Computed values

| Compound | Symmetry | System | Method | Remark | Result | experiment |
|---|---|---|---|---|---|---|
| gray tin (Sn) | - | - | DFT (r2SCAN) | - | D(E) averaged from about 0.2 eV below to about 0.2 eV above E_F 0.029 states/eV per atom; modulus of rigidity (Hill average) 25.14 GPa; Young's modulus (Voigt–Reuss–Hill average) 63.25 GPa; second-order elastic constant C11 67.37 GPa; second-order elastic constant C12 31.63 GPa; second-order elastic constant C44 31.60 GPa | C11 = 69 GPa (semiconducting form), C12 = 29.3 GPa (inelastic neutron scattering), C44 = 36.2 GPa (gray tin); Sn (I41/amd): shear modulus = 17.2 GPa, Young's modulus = 55 GPa (298 K) |
| C4 Hf1 Mo1 Ti2 | P2/m, #10 | +2.4% uniaxial deformation along [001] | DFT-PBE | - | cell volume per atom 10.9 Å^3/atom | - |
| K1 O3 Ta1 | Pm-3m, #221 | -4.5% uniaxial deformation along [111] | GW (G0W0@PBE) | - | calculated minimum direct band gap 3.768 eV | unstrained K1 O3 Ta1 (Pm-3m): smallest direct gap = 4.15 eV (295 K, spectroscopic ellipsometry) |
| Ac1 Cl3 | P63/m, #176 | with the lattice vectors of AcBr3 | DFT-PBEsol | without LO-TO splitting | highest-frequency Γ mode without LO–TO splitting 212 cm⁻¹ | - |
| Hg1 Se1 Te2 Zn2 | I-4m2, #119 | - | DFT (r2SCAN) | without LO-TO splitting | highest-frequency Γ mode without LO–TO splitting 188 cm⁻¹ | - |
| C1 Si3 | R3m, #160 | under biaxial strain of -2.4% in the (0001) plane | DFT-PBE | doubtful | strain energy per atom 3.925 meV per atom | - |
| C1 Mo1 N1 Nb1 | P3m1, #156 | - | PW91 | - | D(E) averaged from about 0.2 eV below to about 0.2 eV above E_F 0.312 states/eV per atom; average v_F 3.312 10⁵ m/s | - |
| W3Mo3PtAg | Pmmm | - | DFT-PBEsol | - | cell volume per atom 15.4 Å^3/atom | - |
| Al3 In1 N4 | P3m1, #156 | -2.4% uniaxial deformation along [0001] | DFT-PBEsol | - | cell volume per atom 11.5 Å^3/atom | - |
| Ge5 Si1 | P3m1, #156 | at 1 GPa | PBE0 | - | calculated energy band gap 1.70 eV | - |
| N3 Nb1 Ta2 | Imm2, #44 | - | DFT (r2SCAN) | - | D(E) averaged from about 0.4 eV below to about 0.4 eV above E_F 0.107 states/eV per atom | - |
| C5 Ge1 Si6 | Cm, #8 | at 12 GPa | DFT-PBE | - | D(E) averaged from about 0.4 eV below to about 0.4 eV above E_F 0.089 states/eV per atom | - |
| Co3 Ir1 Si4 | R3, #146 | - | SevenNet-0 (machine-learned potential) | without LO-TO splitting | highest-frequency Γ mode without LO–TO splitting 400 cm⁻¹ | - |
| Ge1 N4 Pb2 Zr1 | Cm, #8 | under biaxial strain of -3% in the (100) plane | DFT (LDA) | - | cell volume per atom 15.1 Å^3/atom | - |
| Mn1 Pb1 S1 Te1 | R3m, #160 | - | MACE-MPA-0 (machine-learned potential) | not the ground state; doubtful: it relaxed to a cell whose proportions differ from the given one's by over 8% | second-order elastic constant C44 21.17 GPa; ν_VRH 0.356; longitudinal wave speed c_L in a polycrystal 3.123 km/s; isotropic aggregate V_S 1.476 km/s; Θ_D (elastic) 168.3 K | - |
| Na2CrNiO4 | Imma | - | DFT (r2SCAN) | - | highest spin magnetic moment among all atomic sites 2.440 μ_B | - |
| Ru2P | P-62m | - | DFT-PBEsol | - | D(E) averaged from about 0.2 eV below to about 0.2 eV above E_F 0.925 states/eV per atom | - |
| Hf1 O4 Zr1 | Pc, #7 | +1.5% uniaxial deformation along [001] | DFT-PBEsol | - | distance from Hf to its farthest first-shell neighbor 2.241 Å; mean transverse strain ε_trans -0.337 % | - |
| Co3 Ge2 Hf3 Si1 | P-62m, #189 | - | DFT-PBEsol | doubtful | net magnetization 0.05 Bohr magnetons per atom | - |
| O6 Pb2 Ti1 Zr1 | Pmm2, #25 | under biaxial strain of -0.5% in the (001) plane | DFT (r2SCAN) | without LO-TO splitting | highest-frequency Γ mode without LO–TO splitting 735 cm⁻¹ | - |
| MnAs2O6 | P-31m | -2.4% uniaxial strain along [11-20] | PBE+U | - | highest spin magnetic moment among all atomic sites 4.554 μ_B | - |
| Al1 As1 I1 Na1 | Fmmm, #69 | - | HSE06@PBE | - | calculated energy band gap 1.84 eV | - |
| Hf1 O9 Pb3 Sn1 Zr1 | Pm, #6 | - | revPBE | doubtful | m_e* 0.39 m_0 | - |
| BaSrV2O6 | P-6m2 | - | DFT-PBEsol | - | crystallographic density D_x 5.449 g/cm3; average nearest-neighbor distance 2.105 Å; unit-cell edge length a 5.652 Å; unit-cell parameter c 4.658 Å; mean V-site bond distance (CN = 6) 1.925 Å | - |
| Br1 Cl5 K2 Os1 | I4mm, #107 | under biaxial strain of -1.5% in the (001) plane | SevenNet-l3i5 (machine-learned potential) | - | cell volume per atom 28.4 Å^3/atom | - |
| hexagonal InGaO3 | P63/mmc, #194 | at 6 GPa | DFT-PBEsol | - | volume strain ε_V -2.957 % | - |
| Ag1 Cl2 Cu1 | R-3m, #166 | - | DFT-PBEsol | - | softest optical mode frequency at q = 0 (negative if unstable) -42.84 cm⁻¹ | - |
| MgNiFe4O8 | R3m | -0.8% biaxial strain in the (0001) plane | MACE-MPA-0 (machine-learned potential) | not the ground state | cell volume per atom 11.1 Å^3/atom | - |
| Na1 O2 Tm1 | I41/amd, #141 | - | DFT-PBE | - | highest spin magnetic moment among all atomic sites 1.822 μ_B | - |
| Cd2 Se3 Te1 Zn2 | Pmm2, #25 | - | HSE06@PBE | - | calculated energy band gap 1.13 eV | - |
| Fe2 O3 Pb1 | P21/m, #11 | - | PBE+U | - | cell volume per atom 17.3 Å^3/atom | - |
| La3ReO8 | Cmcm | +1.12% shear strain between [010] and [100] | DFT-PBEsol | - | calculated energy band gap 1.83 eV | - |